Calculated properties

compound	symmetry	case	method	remark	result	experiment
Al3In	I4/mmm	-	r²SCAN	-	density of states within about 0.4 eV of the Fermi energy 0.387 states/eV per atom	-
PtS2	P-3m1	atomically thin sheet, 1 monolayer	optB88-vdW	-	VBM depth below vacuum 6.5 eV	-
PaPt3	P63/mmc	Zr substituting for Pa, 1 in 6	r²SCAN	-	density of states within about 0.4 eV of the Fermi energy 0.456 states/eV per atom	-
Na6MnCl8	Fm-3m	-	MACE-MPA-0 (machine-learned potential)	-	enthalpy of formation -1.8 eV per atom	-
Bi4SnTe7	P-3m1	point defect Bi_Te⁰ (site 1 of 4), 36 atoms per supercell, pure elements as reference	optB88-vdW	doubtful: it includes the strain energy of another functional's geometry	ΔEf 1.3 eV	-
CuAu-ordered In0.5Ga0.5P	P-4m2	-	RPBE	-	computed largest eigenvalue gap in the neighborhood of the Fermi level 1.126 eV; computed energy gap between occupied and unoccupied states 1.126 eV	In0.5Ga0.5P (alloy, F-43m): band gap 1.9 eV (295 K)
BaHfS3	Pm-3m	neutral Hf-on-Ba antisite, 40-atom cell, from the pure elements	MS2	doubtful: it includes the strain energy of another functional's geometry	ΔEf 8.0 eV	-
ordered NaTa0.75Nb0.25O3	Im-3m	-	GGA-PBE	doubtful: it includes the strain energy of another functional's geometry	enthalpy of formation -2.6 eV per atom	-
ordered In0.5Al0.5N(100) surface	Pna21	8.6 Å slab	r²SCAN	-	electron affinity (EA) 4.1 eV	-
Nb2GaC MAX phase	P63/mmc	neutral C vacancy, 32-atom cell, from the pure elements	GGA-PBE	-	ΔEf 2.6 eV	-
4H-SiC	P63mc	(10-10) surface, 10.7 Å film, hydrogen-capped	HSE06@PBE	-	computed bandgap energy 3.6 eV	bulk SiC (4H, P63mc): band gap 3.2 eV (indirect)
WN	P-3m1	neutral W vacancy, 36-atom cell	GGA-PBEsol	-	average outward displacement of the defect's nearest neighbors -0.011 angstrom; largest displacement magnitude among host-lattice atoms 0.178 angstrom	-
As2Si4V3(001) surface	C222	12.9 Å slab	GGA-PBEsol	-	nearest-neighbor distance averaged over all atoms 2.433 angstrom; film thickness (nucleus to nucleus) 11.05 angstrom; shortest interatomic distance 2.389 angstrom	-
B2NP	R3m	-	GGA-PBE	-	unit-cell parameter a 2.915 angstrom; unit-cell edge length c 14.47 angstrom; D_calc 3.114 g/cm3; nearest-neighbor distance averaged over all atoms 1.694 angstrom; shortest interatomic distance 1.583 angstrom	-
Mg3CdCu8	P-4m2	-	r²SCAN	-	density of states within about 0.4 eV of the Fermi energy 0.369 states/eV per atom; alloy formation enthalpy from the Fd-3m parent compounds MgCu2 and CdCu2 -10.26 meV/atom	-
HgS(10-10) surface	P63mc	7.2 Å slab	LDA	-	computed Eg (direct) 0.234 eV	bulk HgS (hexagonal, P3121): band gap 2.0 eV (300 K)